DFT results

According to r2SCAN, TlInP2 [No. 160] (+1% (11-20) biaxial strain) has a V/N of 27 Å³/atom. At the r2SCAN level, CsAgF3 perovskite (+4.5% (001) biaxial strain) shows a V/N of 19 Å³/atom. In the lab, unstrained CsAgF3 (I4/mcm) shows a volume of 17.94 Å³/atom (diffraction). According to PBEsol, Ni [No. 227] (P = 4.5 GPa) has a V/N of 11 Å³/atom. In experiments on Ni (Fm-3m) at ambient pressure, the volume is 10.94 Å³/atom (293 K, diffraction). According to r2SCAN+rVV10, Sc2Ge2Te5 [No. 164] has a V/N of 29 Å³/atom. At the PBE+U level, Ba3NiSi2O8 [No. 15] shows a V/N of 14 Å³/atom. At the PBE+D3(BJ) level, PbSnPAs [No. 160] shows a V/N of 32 Å³/atom. According to PET-OMAD-S (machine-learned potential), CaF2-type NiSi2 (-2% uniaxial deformation along [001]) has a V/N of 13 Å³/atom. As measured, unstrained NiSi2 (Fm-3m) has a volume of 13.17 Å³/atom (diffraction). According to PET-OMat-S (machine-learned potential), Cu2AlSe2 [No. 139] has a V/N of 18 Å³/atom. According to PET-OMat-S (machine-learned potential), Hf3Nb3C2N4 [No. 8] has a V/N of 12 Å³/atom. At the r2SCAN level, Ta2NbN3 [P-62m] shows a V/N of 11 Å³/atom. According to PBEsol+D3, Al2AsBi [No. 156] has a V/N of 27 Å³/atom. At the PBEsol level, RuIrCo [No. 156] shows a V/N of 13 Å³/atom. At the PBE+D3(BJ) level, ordered Sn0.5Ge0.5Sb2Te4 [No. 8] (-1.5% (100) biaxial strain) shows a V/N of 31 Å³/atom. According to PET-MAD-S 1.6 (machine-learned potential), trigonal YOF (-1.2% (0001) biaxial strain) has a V/N of 13 Å³/atom. Experiment gives unstrained YOF (R-3m) a volume of 13.10 Å³/atom (diffraction). At the PBE level, AgSb2Au [No. 65] shows a V/N of 24 Å³/atom. At the r2SCAN level, NbN [No. 186] shows a V/N of 13 Å³/atom. In the lab, NbN (Fm-3m) shows a volume of 10.47 Å³/atom (diffraction). According to PET-OMat-S (machine-learned potential), MnPtPdNi [No. 47] has a V/N of 14 Å³/atom. At the PBEsol level, RbSrInP2 [P-4m2] shows a V/N of 36 Å³/atom. According to PBEsol, CaC2-II has a V/N of 16 Å³/atom. In experiments on CaC2 (P-1), the volume is 16.32 Å³/atom (diffraction). At the PBE+D3(BJ) level, ordered Hf0.2Ti0.8Se2 [No. 164] shows a V/N of 21 Å³/atom. According to PBEsol, Na3BiO4 [No. 65] (-0.8% (001) biaxial strain) has a V/N of 13 Å³/atom. When unstrained Na3BiO4 (P2/c) is measured, the volume is 13.08 Å³/atom (diffraction). According to PBEsol, ZrMoN2 [No. 187] (-0.5% (0001) biaxial strain) has a V/N of 12 Å³/atom. At the GFN1-xTB (tight binding) level, ordered W0.75Mo0.25Se3 [No. 75] (P = 4 GPa) shows a V/N of 24 Å³/atom. According to LDA, InGaNSb [No. 156] (-2% (0001) biaxial strain) has a V/N of 20 Å³/atom. According to MACE-MPA-0 (machine-learned potential), BiSmCuO4 [I4mm] has a V/N of 14 Å³/atom. At the PET-OMat-S (machine-learned potential) level, L10 NiPd [P4/mmm] shows a V/N of 13 Å³/atom. According to r2SCAN, Ge11C [No. 156] (+1.6% (0001) biaxial strain) has a V/N of 22 Å³/atom. According to r2SCAN+D3(BJ), AlBN2 [No. 187] has a V/N of 12 Å³/atom. At the r2SCAN level, Y3Sc2GaN6 [No. 8] shows a V/N of 13 Å³/atom. According to PBE, AlGaN2 [P3m1] has a V/N of 11 Å³/atom. At the MACE-MPA-0 (machine-learned potential) level, Ti4Co7Ge6 [No. 229] (P = 2 GPa) shows a V/N of 13 Å³/atom. According to WC, Mg3Na2P2S [P4/mmm] has a V/N of 19 Å³/atom.